Calculated properties

tetragonal cobalt difluoride (space group P4₂/mnm) | vdW-DF3-opt2 | volume per atom 11.6 A^3/atom; vs measured: volume 11.68 Å³/atom (diffraction)
orthorhombic silicon(IV) sulfide | DFT-r2SCAN | energy of cohesion 4.27 eV per atom; vs measured: cohesive energy 4.21 eV per atom (heats of formation)
cubic Laves phase Co₂Sc | optB86b-vdW | lattice parameter along the a axis 6.822 Å; vs measured: a = 6.921 Å (C15 Cu2Mg type)
double perovskite NbAlCa₂O₆ | PBE0 | theoretical direct band gap 6.02 eV
B1 silver(I) bromide | DFT-r2SCAN (remark: without LO-TO splitting) | top zone-centre optical mode 82 cm-1; vs measured: highest zone-centre phonon 85 cm⁻¹ (25 K, far-infrared reflection)
orthorhombic antimony sulfide bromide (space group Pnma) | PBE0 | lattice parameter along the a axis 8.541 Å | unit-cell edge length b 3.960 Å | c lattice constant 10.506 Å; vs measured: a = 8.178, b = 3.934, c = 9.7 Å (diffraction, on the paper's own axes)
BaV2O6·H2O (space group P212121) | vdW-DF2, Reuss's bound, as under hydrostatic pressure | compression modulus 31 GPa
C40 NbSi2 (space group P6222) | rVV10 | E_f -0.42 eV per atom; vs measured: formation enthalpy -138 kJ/mol, or -0.477 eV/atom (298 K)
monoclinic erbium(III) chloride (space group C2/m) | DFT-PBEsol (remark: 4f levels left out) | theoretical E_gap 5.04 eV
alpha-InCl (space group P213) | revPBE (remark: it relaxed far from the starting structure) | volume per atom 39.9 A^3/atom; vs measured: volume 29.56 Å³/atom (diffraction)
tellurobismuthite (bismuth(III) telluride) | rev-vdW-DF2 | longitudinal sound velocity 2.65 km/s | shear-wave speed 1.55 km/s | Debye temperature θ_D 150 K; vs measured: longitudinal speed of sound 2600 m/s (bulk reference value), transverse speed of sound 1.55 km/s (polycrystal, 300 K, resonant ultrasound), Debye temperature 155 K (calorimetric, low-temperature limit)
andradite (Fe₂Ca₃Si₃O₁₂) | r2SCANh | lattice parameter along the a axis 12.037 Å; vs measured: a = 12.048 Å (andradite, synthetic end member)
bixbyite yttrium(III) oxide | MS2 | volume per atom 14.8 A^3/atom; vs measured: volume 14.91 Å³/atom (diffraction)
rock-salt BaO (space group Fm-3m) | vdW-DF3-opt2 | zone-center TO phonon frequency 103 cm-1; vs measured: zone-centre TO phonon 146 cm⁻¹
cubic perovskite barium iridium trioxide | vdW-DF-cx | lattice parameter along the a axis 4.013 Å; vs measured: a = 4.101 Å (diffraction)
trigonal Cd₂SrSb₂ (space group P-3m1) | HSEsol | volume per atom 29.6 A^3/atom; vs measured: volume 30.04 Å³/atom (diffraction)